{"formula": "Ge2BO3Br", "sg": "#150", "xc": "PET-OMAD-S (machine-learned potential)", "remark": "without LO-TO splitting", "maximum zone-center phonon frequency (no LO-TO splitting) [cm⁻¹]": 1185}
{"formula": "cobalt phosphosulfide", "sg": "#31", "xc": "LDA", "cell volume per atom [A^3/atom]": 12.8}
{"formula": "scandium zirconium carbide Sc4ZrC4", "sg": "#87", "xc": "HSE06", "calculated band-gap energy [eV]": 0.00}
{"formula": "Sr3SeTe2", "sg": "#164", "xc": "optB88-vdW", "remark": "doubtful: it includes the strain energy of another functional's geometry", "formation energy from the elements [eV atom⁻¹]": -1.96}
{"formula": "Al3InSi2O10", "sg": "#34", "xc": "r2SCAN", "calculated density [g cm⁻³]": 3.699, "average nearest-neighbor distance [Å]": 1.717, "lattice parameter a [Å]": 7.908, "b [Å]": 8.030, "cell parameter along the c axis [Å]": 5.825, "mean distance d_avg of the 6 nearest atoms from the In site [Å]": 2.118}
{"formula": "Cs2CdCl3I", "sg": "#107", "case": "cell parameters taken from Cs2PbCl3I", "xc": "PBEsol", "average electronic part of the relative permittivity": 2.913, "polarization-averaged long-wavelength refractive index": 1.707, "optical anisotropy Δn (ne − no)": -0.039}
{"formula": "KRbI2BrCl", "sg": "#1", "xc": "PBEsol", "polycrystalline shear wave velocity [km s⁻¹]": 1.065, "θD from the mean sound velocity [K]": 103.9}
{"formula": "Ru5Cu3 intermetallic", "sg": "#187", "case": "cell parameters taken from Ru5Pt3", "xc": "HSE06", "calculated band-gap energy [eV]": 0.00}
{"formula": "BaCuZn3 intermetallic", "sg": "#107", "xc": "PBEsol", "average DOS within approximately ±0.2 eV of the Fermi level [states/eV per atom]": 0.602, "intraband plasma frequency ωp (isotropic average) [eV]": 5.321, "intraband plasma frequency ωp (E ∥ ab) [eV]": 5.691, "c-axis Drude plasma frequency [eV]": 4.492, "directionally averaged resistivity–mean free path product [10⁻¹⁶ Ω m²]": 11.19, "product of resistivity and electron mean free path in the ab plane [10⁻¹⁶ Ω m²]": 9.806}
{"formula": "barium strontium tantalum oxide Ba3SrTa2O9", "sg": "#164", "case": "biaxially strained by +2% in the (0001) plane, cell otherwise fixed", "xc": "r2SCAN", "energy relative to the unstrained structure [meV/atom]": 10.72, "mean in-plane stress σ∥ (positive = tensile) [GPa]": 5.279}
{"formula": "cadmium oxide", "sg": "#87", "case": "+3.6% uniaxial deformation along [100]", "xc": "PET-OMAD-S (machine-learned potential)", "min. optical phonon freq. at Γ (imag. as negative) [cm⁻¹]": 39.34}
{"formula": "YTeI", "sg": "Pmmn", "xc": "rVV10", "min. optical phonon freq. at Γ (imag. as negative) [cm⁻¹]": 40.33}
{"formula": "rock-salt InAs", "sg": "Fm-3m", "case": "-4.5% uniaxial strain along [110], other dimensions held", "xc": "r2SCAN", "average nearest-neighbor distance [Å]": 2.778, "smallest first-neighbour distance of arsenic [Å]": 2.778, "distance from As to its farthest first-shell neighbor [Å]": 2.842}
{"formula": "NaYSSe", "sg": "#160", "xc": "r2SCAN", "CBM effective mass [m_e]": 0.54}
{"formula": "β-tellurium trioxide", "case": "-2% (0001) biaxial strain", "xc": "PET-MAD-S 1.6+D3(BJ) (machine-learned potential)", "cell volume per atom [A^3/atom]": 11.1, "lab value": "unstrained TeO3 (R-3c): volume = 11.27 Å³/atom (diffraction)"}
{"formula": "barium silver cadmium sulfide Ba2Ag2Cd2S5", "sg": "#12", "xc": "HSE06", "formation energy from the elements [eV atom⁻¹]": -1.17}
{"formula": "ZrNbSi2As2", "sg": "#99", "case": "cell parameters taken from TiNbSi2As2", "xc": "r2SCAN", "average DOS within approximately ±0.2 eV of the Fermi level [states/eV per atom]": 0.250, "intraband plasma frequency ωp (isotropic average) [eV]": 3.920, "intraband plasma frequency ωp (E ∥ ab) [eV]": 4.491, "c-axis Drude plasma frequency [eV]": 2.399, "directionally averaged resistivity–mean free path product [10⁻¹⁶ Ω m²]": 19.58, "product of resistivity and electron mean free path in the ab plane [10⁻¹⁶ Ω m²]": 15.14}
{"formula": "rubidium osmium fluoride RbOsF6", "sg": "#148", "xc": "HSE06", "magnetization M [μB per atom]": 0.38}
{"formula": "Lu2C3N6", "sg": "#155", "case": "biaxially strained by +2.25% in the (10-10) plane, cell otherwise fixed", "xc": "r2SCAN", "calculated smallest direct gap [eV]": 4.011}
{"formula": "ZrPt6Al intermetallic", "sg": "#123", "xc": "r2SCAN", "formation energy from the elements [eV atom⁻¹]": -0.93}
{"formula": "Li3Te", "sg": "Pm-3m", "xc": "optB86b-vdW", "cell volume per atom [A^3/atom]": 18.3}
{"formula": "ScAlRh2 intermetallic", "sg": "#225", "xc": "HSE06", "average DOS within approximately ±0.2 eV of the Fermi level [states/eV per atom]": 0.101}
{"formula": "zinc selenide", "sg": "#136", "xc": "PBEsol", "formation energy from the elements [eV atom⁻¹]": -0.62, "lab value": "ZnSe (stilleite, F-43m): formation enthalpy = -163 kJ/mol"}
{"formula": "lutetium scandium gold oxide LuScAu2O6", "sg": "#10", "xc": "PBEsol", "min. optical phonon freq. at Γ (imag. as negative) [cm⁻¹]": 45.59}